DFT results

PET-MAD-S 1.6 (machine-learned potential) gives Nb2Sn3 intermetallic [#64] an E_f of -0.14 eV atom⁻¹. PET-OMat-S+D3(BJ) (machine-learned potential) predicts that AuN2Se [#2] (remark: doubtful: it relaxed to a cell whose proportions differ from the given one's by over 8%) has an E_f of -0.04 eV atom⁻¹. MACE-MPA-0 (machine-learned potential) predicts that CuAg3Cd2Ge2S2Te6 [#1] has an E_f of -0.23 eV atom⁻¹. PET-OMat-S (machine-learned potential) gives hafnium sulfide (HfS3) [#11] (remark: doubtful: it includes the strain energy of another functional's geometry) an E_f of -1.20 eV atom⁻¹. LDA gives Cs2HfCl5I [#107] (remark: doubtful: it includes the strain energy of another functional's geometry) an E_f of -2.11 eV atom⁻¹. r2SCAN gives Cs2VCl4Br2 [#139] an E_f of -1.81 eV atom⁻¹. r2SCAN gives manganese cobalt aluminum boride (MnCoAlB2) [#38] an E_f of -0.29 eV atom⁻¹. HSE06 predicts that SrGe2P2 [#166] (remark: doubtful: it includes the strain energy of another functional's geometry) has an E_f of -0.42 eV atom⁻¹. PBEsol gives ErPt intermetallic [#62] an E_f of -1.15 eV atom⁻¹. In experiments on it, the formation enthalpy is -237 kJ/mol (powder, direct synthesis calorimetry). r²SCAN+D3(BJ) gives a sheet of Pt3TiTeSe7 [#8] (1-layer slab) an E_f of -0.50 eV atom⁻¹. PET-OMat-S (machine-learned potential) gives Sc5As4Se [#87] an E_f of -1.45 eV atom⁻¹. r2SCAN predicts that Cu2ZnSiTe2Se2 [#1] has an E_f of -0.34 eV atom⁻¹. MACE-MPA-0 (machine-learned potential) gives K2CuBrCl6 [#139] an E_f of -1.07 eV atom⁻¹. r2SCAN gives Cs3RbNi2Bi4 intermetallic [#38] an E_f of -0.33 eV atom⁻¹. LAK gives BeAs2 [C2/c] (remark: doubtful: it includes the strain energy of another functional's geometry) an E_f of -0.21 eV atom⁻¹. r2SCAN predicts that MnPtSe3S [#6] (remark: doubtful: it includes the strain energy of another functional's geometry) has an E_f of -0.55 eV atom⁻¹. PBEsol gives pyrite PdN2 (remark: doubtful) an E_f of 0.35 eV atom⁻¹. MACE-MPA-0+D3(BJ) (machine-learned potential) gives In3Ga2AsSb4 [#8] an E_f of -0.09 eV atom⁻¹. r2SCAN predicts that Ti5SiO12 [#1] (remark: doubtful: it includes the strain energy of another functional's geometry) has an E_f of -3.19 eV atom⁻¹. r2SCAN gives ZrTi4Pt intermetallic [#65] an E_f of -0.37 eV atom⁻¹. r²SCAN+rVV10 predicts that NbW2S4Te2 [#8] has an E_f of -0.78 eV atom⁻¹. PBEsol predicts that Mg2La4Ir5RhGa8 [#121] has an E_f of -0.63 eV atom⁻¹. LDA predicts that mercury zinc telluride (HgZn2Te3) [#119] (remark: doubtful: it includes the strain energy of another functional's geometry) has an E_f of -0.28 eV atom⁻¹. PBEsol predicts that WCrFeAl intermetallic [#216] has an E_f of -0.10 eV atom⁻¹.